rev-vdW-DF2 gives hexagonal NbW₃Te₈ (space group #187) a formation enthalpy of -0.12 eV/atom.
PBE+U predicts that orthorhombic Gd₂Ni₈P (space group #38) has a maximum local spin moment of 6.910 Bohr magnetons.
DFT (PBE) gives rhombohedral GeSi₆C₆Sn (space group #160) (under uniaxial strain of -1% in the [11-20] direction) a cell parameter a of 3.223 Å, a unit-cell edge length c of 58.14 Å, a mass per unit volume of 4.141 g/cm^3, an average nearest-neighbour interatomic distance of 1.943 Å, a minimum distance from Si to its nearest neighbors of 1.844 Å and a longest center-to-vertex distance in the Si coordination polyhedron of 1.959 Å.
PBE0 predicts that orthorhombic perovskite BaTiO₃ has a theoretical VBM–CBM gap of 4.25 eV. When BaTiO3 (tetragonal, P4mm) is measured, the band gap is 3.3 eV.
DFT (r2SCAN) gives tetragonal Hf₄TiN₅ (space group #139) a cell parameter a of 3.156 Å, a unit-cell edge length c of 22.45 Å, a mass per unit volume of 12.36 g/cm^3, an average nearest-neighbour interatomic distance of 2.202 Å, a minimum distance from N to its nearest neighbors of 2.142 Å and a longest center-to-vertex distance in the N coordination polyhedron of 2.296 Å.
DFT (r2SCAN) predicts that orthorhombic La₃GeN₃O₂ (space group #42) has a cell parameter a of 9.707 Å, a lattice constant b of 11.47 Å, a unit-cell edge length c of 9.551 Å, a mass per unit volume of 7.038 g/cm^3 and an average nearest-neighbour interatomic distance of 2.143 Å.
r2SCAN+rVV10 gives Mg4H2O5 (space group P-3m1) (+0.5% uniaxial strain along [1-100]) a theoretical direct band gap of 5.052 eV.
DFT (PBE) predicts that cubic RuCoAl₂ (space group #225) has a density of states within about 0.2 eV of the Fermi energy of 0.516 states/eV per atom and a mean Fermi speed of 4.677 10⁵ m/s.
DFT (PBE) gives L11 CoPt (space group #166) (↑↓↑↓ spin stacking of (11-20) planes) (remark: doubtful: it includes the strain energy of another functional's geometry) an energy difference ΔE relative to the calculation started from ferromagnetic (FM) order of 275.9 meV per Co atom.
DFT (PBEsol) gives tetragonal SnSi₄Ge₅ (space group #119) (remark: without LO-TO splitting) a maximum zone-center phonon frequency (no LO-TO splitting) of 393 1/cm.
EAM (force field) predicts that tetragonal Ti₂CoCu (space group #123) ((100) in-plane biaxial strain of +0.5%) has an atomic volume of 14.5 Å3/atom.
SevenNet-l3i5 (machine-learned potential) predicts that rhombohedral MnP₂FeO₆ (space group #146) has an atomic volume of 17.4 Å3/atom.
DFT (PBEsol) gives monoclinic BaZrFe₄P₄ (space group #12) ((100) in-plane biaxial strain of +1.6%) a density of states within about 0.2 eV of the Fermi energy of 0.654 states/eV per atom.
DFT (PBE) gives hexagonal WP (space group #187) a density of states within about 0.2 eV of the Fermi energy of 0.399 states/eV per atom, a mean Fermi speed of 6.586 10⁵ m/s, a Voigt–Reuss–Hill shear modulus of 144.2 GPa, a VRH-averaged elastic modulus E of 361.0 GPa, an elastic stiffness constant C11 of 370.4 GPa and an elastic stiffness constant C12 of 135.7 GPa.
DFT (r2SCAN) predicts that bcc Mo has an atomic volume of 15.7 Å3/atom. In experiments on it, the volume is 15.58 Å³/atom (diffraction).
PET-OMat-S (machine-learned potential) gives BaGe (space group Cmcm) (+1% uniaxial strain along [001]) an atomic volume of 34.3 Å3/atom. When unstrained BaGe (Cmcm) is measured, the volume is 32.45 Å³/atom (diffraction).
PW91 gives monoclinic MgZn₃O₄ (space group #8) a theoretical direct band gap of 1.370 eV. Experimentally, MgZn3O4 (alloy, P63mc) has a band gap of 3.83 eV (film, optical absorption).
B3LYP predicts that trigonal Hf₂SSe₃ (space group #156) has a theoretical direct band gap of 2.376 eV. As measured, Hf2SSe3 (alloy, P-3m1) has a band gap of 1.35 eV (300 K, optical absorption edge).
DFT (PBE) gives rhombohedral PdAu (space group #166) (under uniaxial strain of +2.4% in the [1-100] direction) a mean Fermi speed of 4.824 10⁵ m/s, an energy relative to the unstrained structure of 2.742 meV atom⁻¹ and a uniaxial normal stress (compression negative) of 2.203 GPa.
DFT (r2SCAN) gives orthorhombic Ga₄TeSeS₂ (space group #38) a formation enthalpy of -0.43 eV/atom.
DFT (PBEsol) predicts that C14 TaCr₂ (at p = 5 GPa) has an atomic volume of 13.2 Å3/atom. Measurements on TaCr2 (P63/mmc) at ambient pressure find a volume of 14.11 Å³/atom (diffraction).
DFT (PBEsol) gives monoclinic PbGeI₄ (space group #12) a hole effective mass mh* harmonically averaged over directions of 0.691 m₀.
DFT-LDA predicts that tetragonal WSe₃ (space group #127) has a mass per unit volume of 5.418 g/cm^3, an average nearest-neighbour interatomic distance of 2.292 Å, a cell parameter a of 11.43 Å, a unit-cell edge length c of 3.951 Å and a first-shell ⟨d⟩ at the Se site of 2.782 Å.
DFT (PBE) predicts that ScIn2GaO6 (space group R-3) (R-3 order with 100% unlike pairs) has a mass per unit volume of 6.022 g/cm^3, an average nearest-neighbour interatomic distance of 2.053 Å, a cell parameter a of 5.392 Å and a unit-cell edge length c of 28.94 Å.